We ran PBE on a tetragonal AgGaS2(110) slab (thickness t = 4.1 Å) and found that its ionisation energy is 6.29 eV.
When the (110) surface of chalcopyrite ZnSnAs2 (I-42d) (6.2 Å film) is calculated with SCAN, the ionisation energy is 5.10 eV.
When an isolated sheet of rhombohedral Sb2Te3 (R-3m) (layer count 2) is calculated with PBE+D4, the ionisation energy is 4.65 eV.
When the (11-20) surface of hexagonal diamond Si (P63/mmc) (9.6 Å film, hydrogen-capped) is calculated with PBEsol, the ionisation energy is 4.73 eV.
We ran vdW-DF on an isolated sheet of rhombohedral WSTe (R3m) (layer count 2) (remark: doubtful) and found that its ionisation energy is 3.19 eV.
We ran PBEsol on the (11-20) surface of NaBiS2 (R-3m) (16.1 Å film) and found that its ionisation energy is 4.81 eV.
We ran r2SCAN on a tetragonal InGa2As3(100) slab (I-4m2) (thickness t = 6.2 Å) and found that its ionisation energy is 5.10 eV.
When an isolated sheet of PtTe2 is calculated with PBE, the ionisation energy is 4.77 eV.
When a CuPt-ordered InAs0.5Sb0.5(11-20) slab (thickness t = 4.5 Å) is calculated with r2SCAN, the ionisation energy is 5.17 eV.
We ran PBEsol on an α-quartz GeO2(0001) slab (thickness t = 7.6 Å) and found that its ionisation energy is 8.24 eV.
When a zinc blende CuCl(110) slab (thickness t = 13.1 Å) is calculated with PBEsol (remark: doubtful: the cells may differ in a second way, such as a distortion that only some of them made, so their differences needn't come from the stated change), the ionisation energy is 5.28 eV.
When an orthorhombic ordered Ga0.5Al0.5As(110) slab (Pmn21) (thickness t = 3.6 Å) is calculated with LDA, the ionisation energy is 5.03 eV.
We ran optB88-vdW on an isolated sheet of rhombohedral BaSnPCl (R3m) (1L nanosheet) (remark: doubtful) and found that its ionisation energy is 4.93 eV.
When an orthorhombic HPbOBr(100) slab (Pnma) (thickness t = 3.6 Å) is calculated with PBEsol, the ionisation energy is 5.94 eV.
When an orthorhombic ordered Ge0.5Si0.5O2(100) slab (Pmn21) (thickness t = 4.2 Å) is calculated with PBE+D3(BJ), the ionisation energy is 7.22 eV.
When a hexagonal Sr2AgAuBi2(11-20) slab (P-6m2) (thickness t = 9.8 Å) is calculated with PBE, the ionisation energy is 3.82 eV.
When S substituting for Te (6-fold site) in a sheet of Bi2Te3 (1 in 21) is calculated with optB86b-vdW, the ionisation energy is 5.59 eV.
We ran revPBE on the (11-20) surface of Sc2CSe (R-3m) (7.0 Å film) and found that its ionisation energy is 3.67 eV.
When a sheet of 3R-WS2 (R3m) (1 layer) is calculated with rSCAN, the ionisation energy is 5.96 eV. Experiment gives WS2 (R3m) an ionisation energy of 5.74 eV (film, 1 layer).
We ran PBE+D3 on a trigonal MgCdZnTe3(11-20) slab (P3m1) (thickness t = 4.5 Å) and found that its ionisation energy is 5.59 eV.
We ran r2SCAN on a monoclinic NaSbO2(110) slab (C2/c) (thickness t = 9.2 Å) and found that its ionisation energy is 4.20 eV.
We ran PBE+D3 on a silicon atom occupying a germanium lattice site (site 3 of 3) in a sheet of GeP (1 out of 18) and found that its ionisation energy is 5.88 eV.
When an isolated sheet of rhombohedral GeBi2Te4 (R3m) (1L nanosheet) is calculated with rev-vdW-DF2 (remark: doubtful), the ionisation energy is 4.81 eV.
When a rhombohedral ordered Sn0.5Ge0.5(0001) slab (R-3m) (hydrogen-terminated film, 14.1 Å thick) is calculated with r2SCAN, the ionisation energy is 4.60 eV.
When a monoclinic Al4As3F3(010) slab (Cm) (thickness t = 7.9 Å) is calculated with HSE06@PBE, the ionisation energy is 6.13 eV.
When the (010) surface of InGa2P3 (Imm2) (11.8 Å film) is calculated with LDA, the ionisation energy is 5.39 eV.
When an orthorhombic Li2PdO2(010) slab (Immm) (thickness t = 3.8 Å) is calculated with AM05, the ionisation energy is 3.78 eV.
When a monoclinic Na3HF2(100) slab (C2/m) (thickness t = 5.0 Å) is calculated with HSE06@PBE, the ionisation energy is 5.07 eV.
We ran optB88-vdW on the (010) surface of SrCa3O4 (C2/m) (8.6 Å film) and found that its ionisation energy is 3.68 eV.
We ran PBEsol on a tetragonal BeO(110) slab (P42/mnm) (thickness t = 8.2 Å) (remark: doubtful: the cell's symmetry or starting geometry may have kept it from a lower structure) and found that its ionisation energy is 5.09 eV.
When a tetragonal In4GaAs2Bi3(100) slab (I-4m2) (thickness t = 4.6 Å) is calculated with r2SCAN, the ionisation energy is 4.38 eV.
We ran optB86b-vdW on a 2H-ZnS(10-10) slab (thickness t = 6.6 Å) and found that its ionisation energy is 6.10 eV. Experimentally, ZnS (phase not stated) has an ionisation energy of 7.5 eV (photothreshold).